Computed values

| Crystal | Symmetry | Functional | Volume [Å3/atom] | expt. |
|---|---|---|---|---|
| cubic Rh2AlSi | Fm-3m | r²SCAN | 13.0 | - |
| rhombohedral EuSnBr4 | R-3m | r2SCAN+rVV10 | 34.6 | - |
| orthorhombic Mg2Pt | Pnma | r²SCAN | 17.4 | - |
| trigonal LiCeRh2P2 | P-3m1 | r²SCAN | 15.7 | - |
| monoclinic KNaTlPO4 | P2_1/m | r²SCAN | 15.5 | - |
| hexagonal Lu2InC | P6_3/mmc | PBEsol | 20.4 | - |
| trigonal tin ditelluride | P3m1 | r²SCAN | 33.1 | - |
| LiAgBr2 | I-42d | r2SCAN+rVV10 | 26.7 | - |
| BaSO4 | I41/amd | r²SCAN | 14.4 | BaSO4 (Pnma): volume = 14.44 Å³/atom (293 K, diffraction) |
| rhombohedral lithium magnesium nitride | R-3m | r²SCAN | 10.3 | - |
| rhombohedral YSiTe3 | R-3 | r2SCAN+rVV10 | 33.1 | - |
| tetragonal WSF4 | I4mm | r2SCAN+D4 | 18.4 | WSF4 (Pca21): volume = 18.40 Å³/atom (diffraction) |
| tetragonal Lu4ReTe2 | P4/mmm | r2SCAN+rVV10 | 25.2 | - |
| rhombohedral CaMg3Te4 | R-3m | r2SCAN+rVV10 | 27.4 | - |
| tetragonal Al4Si7P5 | P-4m2 | r²SCAN | 20.1 | - |
| LiBiOF2 | P4/nmm | r²SCAN | 12.1 | - |